Calculated properties

Crystal, Symmetry, System, Functional, Remark, Result, experimental value
Au2Pt, P63/mmc, -, PBE, -, density of states within about 0.2 eV of the Fermi level 0.494 states/eV per atom, -
Sc2Zn3Sb4, P-43m, at 1 GPa, HSE06, -, theoretical band gap 1.2 eV, -
Al2ScInO6, I-42m, at the lattice parameters of YScAl2O6, PBE, -, hole mass (harmonic mean over directions) 0.976 m_e, -
scandium aluminate, R3c, -, r2SCAN, doubtful, mean electron effective mass 2.69 m_e, -
LAO, Imma, -, r2SCAN, -, energy relative to the Pm-3m structure -2.78 meV/atom, -
HfSi2C3, P3m1, -, rVV10, doubtful: it includes the strain energy of another functional's geometry, formation energy -0.1 eV/atom, -
arsenic tritelluride, C2/m, +1.6% axial strain along [100] at fixed cross-section, LDA, doubtful: the gap is so narrow that the bands may be inverted, hole mass (harmonic mean over directions) 0.113 m_e, unstrained As2Te3 (C2/m): hole mass 0.5 m_e
defect chalcopyrite CdAl2S4, I-4, +2.4% biaxial strain in the (110) plane, PBE0@PBE, -, theoretical smallest direct gap 4.443 eV, "unstrained CdAl2S4 (tetragonal, I-4): band gap 4.2 eV (approximate)"
half-Heusler RuVSb, -, -, PET-OMat-S+D3(BJ) (machine-learned potential), -, bulk modulus 161 GPa, -
AgP2VSe6, C2, -, LDA, -, density of states within about 0.2 eV of the Fermi level 0.495 states/eV per atom; spin polarisation near the Fermi level 99.93 %; largest spin moment on one atom 1.765 μB, -
Re3B, Cmcm, -, PBE, doubtful: it includes the strain energy of another functional's geometry, formation energy -0.2 eV/atom, -
AlB2-type VB2, P6/mmm, -, PET-MAD-S 1.6 (machine-learned potential), -, shear modulus (Hill average) 239.6 GPa; Young's modulus (Hill average) 540.5 GPa; elastic constant C11 622.0 GPa; elastic constant C12 106.0 GPa; elastic constant C13 55.70 GPa; elastic constant C33 517.4 GPa, Young's modulus 510 GPa
Sn3Si, P-4m2, -, LDA, -, volume 30 Å³/atom, -
FeBiLa2O6, R-3, -, PBEsol, -, density 7.434 g/cm³; mean distance to the nearest neighbour 2.124 Å; lattice constant a 5.984 Å; lattice constant c 13.80 Å; mean distance from the Bi site to its 6 nearest neighbours 2.338 Å, -
CrF2, P21/c, +2.4% biaxial strain in the (100) plane, r2SCAN+rVV10, -, volume 13 Å³/atom, unstrained CrF2 (P21/c): volume 12.96 Å³/atom (diffraction)
Ni5PdFeMn, Immm, -, MACE-MPA-0 (machine-learned potential), -, shear modulus (Hill average) 93.42 GPa; Young's modulus (Hill average) 241.4 GPa; Poisson's ratio (Hill average) 0.292; longitudinal speed of sound in a polycrystal 5.990 km/s; transverse speed of sound in a polycrystal 3.247 km/s; elastic Debye temperature 471.6 K, -
SnAg2Au, Pmm2, +1.6% (010) biaxial strain, PET-OMAD-S (machine-learned potential), -, volume 19 Å³/atom, -
ZnMg2O3, I4/mmm, +0.75% (001) biaxial strain, PBEsol, -, lowest optical phonon at the zone centre (negative if imaginary) 156.8 cm⁻¹; mean electronic relative permittivity 3.857; long-wavelength refractive index (mean over directions) 1.964; birefringence (extraordinary less ordinary index) -0.036, -
Au4NI, I-4m2, -, WC, -, density of states within about 0.2 eV of the Fermi level 0.150 states/eV per atom, -
titanium(II) sulfide, P-6m2, -, AM05, -, volume 14 Å³/atom, TiS (R-3m): volume 14.86 Å³/atom (diffraction)
ordered Hf0.25Ti0.75Si, Pm, -, PBE, -, density of states within about 0.2 eV of the Fermi level 0.286 states/eV per atom, -
InCsCl3, P6_3/mmc, -, PBE, -, density of states within about 0.2 eV of the Fermi level 0.818 states/eV per atom, -
SnS2, -, "sheet, +2% biaxial strain in its plane", PBEsol, -, mean electron effective mass 0.38 m_e, -
Cu2TlSe2, I4/mmm, -, PET-OMat-S (machine-learned potential), -, volume 22 Å³/atom, -
GaBAs2, P-4m2, -, r2SCAN, -, elastic Debye temperature 466.0 K, -
MgZnO2, P3m1, -, PBE, -, lowest optical phonon at the zone centre (negative if imaginary) 129.8 cm⁻¹; mean electronic relative permittivity 3.767, -
ordered MoS1.5Se0.5, P3m1, -3% (0001) biaxial strain, LAK, -, hole mass (harmonic mean over directions) 0.945 m_e, -
ordered Ge0.5Si2.5N4, R-3m, +1.5% (0001) biaxial strain, PBEsol, -, static dielectric constant 14, -
defect chalcopyrite mercury gallium selenide, -, -, PW91, -, volume 27 Å³/atom, -
Nb3Ta2ZrN6, C2/m, at a pressure of 12 GPa, r2SCAN, -, density of states within about 0.4 eV of the Fermi level 0.398 states/eV per atom, -
Ti2ZrGeO8, P2, -, PBEsol, -, mean electron effective mass 1.04 m_e, -
alpha-LiAlO2, R-3m, +0.5% uniaxial strain along [0001], rigid-ion Morse (force field), -, "energy relative to the unstrained cell 0.155 meV/atom; uniaxial stress, positive in tension 1.242 GPa", -